DFT results

Calculations on NaTaOCl4 (C2) (-1.6% biaxial strain in the (100) plane) with rVV10 (remark: without LO-TO splitting) yield a highest optical phonon frequency at Γ of 551 cm⁻¹.
Calculations on tetragonal Mg₃Pt₂Cu (P4/mmm, No. 123) with PBEsol (remark: without LO-TO splitting) yield a highest optical phonon frequency at Γ of 318 cm⁻¹.
With r2SCAN, we obtain for monoclinic Sc₄Se₃STe₂ (C2, No. 5) (+2% biaxial strain in the (010) plane, other dimensions held) (remark: without LO-TO splitting) a highest optical phonon frequency at Γ of 282 cm⁻¹.
Calculations on orthorhombic Mg₆La₄AgAu (Fmm2, No. 42) with SevenNet-l3i5 (machine-learned potential) (remark: doubtful: it relaxed to a cell whose proportions differ from the given one's by over 8%; without LO-TO splitting) yield a highest optical phonon frequency at Γ of 222 cm⁻¹.
Calculations on tetragonal PtGaSi (P4/nmm, No. 129) with SevenNet-0 (machine-learned potential) (remark: doubtful: it relaxed to a cell whose proportions differ from the given one's by over 8%; without LO-TO splitting) yield a highest optical phonon frequency at Γ of 311 cm⁻¹.
Calculations on HgSb2Se2Cl2 (C2/m) (+1.6% biaxial strain in the (001) plane) with PBEsol (remark: without LO-TO splitting) yield a highest optical phonon frequency at Γ of 201 cm⁻¹.
Calculations on cubic MoPt₃ (Pm3̄m, No. 221) with PET-OMat-S (machine-learned potential) (remark: without LO-TO splitting) yield a highest optical phonon frequency at Γ of 160 cm⁻¹.
In the lab, TaS2 (2H, P63/mmc) shows a highest zone-centre phonon of 400 cm⁻¹ (Raman spectroscopy). With r2SCAN+D3(BJ), we obtain for 1T-TaS₂ (remark: without LO-TO splitting) a highest optical phonon frequency at Γ of 382 cm⁻¹.